First-principles data

| Compound | Space group | Method | Result | experiment |
|---|---|---|---|---|
| MnF3 | C2/c | r²SCAN+rVV10 | mass per unit volume 3.76 g cm⁻³; formation energy ΔE_cp relative to the most competing phases -91 meV atom⁻¹; energy of cohesion 4.39 eV atom⁻¹; electronic density of states at the Fermi level N(E_F) 0.06 per eV per atom | density = 3.701 g/cm³ (monoclinic, VF3 type, powder, 291 K, X-ray diffraction), cohesive energy = 4.12 eV per atom (heats of formation) |
| antimony(III) oxide fluoride (SbOF) | P2₁2₁2₁ | PBE | cell volume per atom 19.4 Å^3/atom | SbOF (Pnma): volume = 16.62 Å³/atom (diffraction) |
| ZrRhGa | P6̄2m | PBE | theoretical VBM–CBM gap 0.00 eV | - |
| TbMnSi | P4/nmm | r2SCAN | formation enthalpy -0.67 eV atom⁻¹ | - |
| Y₃Ge | Cmcm | r2SCAN | mass per unit volume 4.92 g cm⁻³; formation energy ΔE_cp relative to the most competing phases 31 meV atom⁻¹; energy of cohesion 4.65 eV atom⁻¹; electronic density of states at the Fermi level N(E_F) 0.52 per eV per atom | - |
| La₂CrOsO₆ | P2₁/c | r2SCAN | cell volume per atom 12.3 Å^3/atom | - |
| KAg₂FeV₂O₈ | P3̄ | r²SCAN+U | formation enthalpy -1.84 eV atom⁻¹ | - |
| h-zirconium ruthenium phosphide | - | PBE | formation enthalpy -1.13 eV atom⁻¹ | - |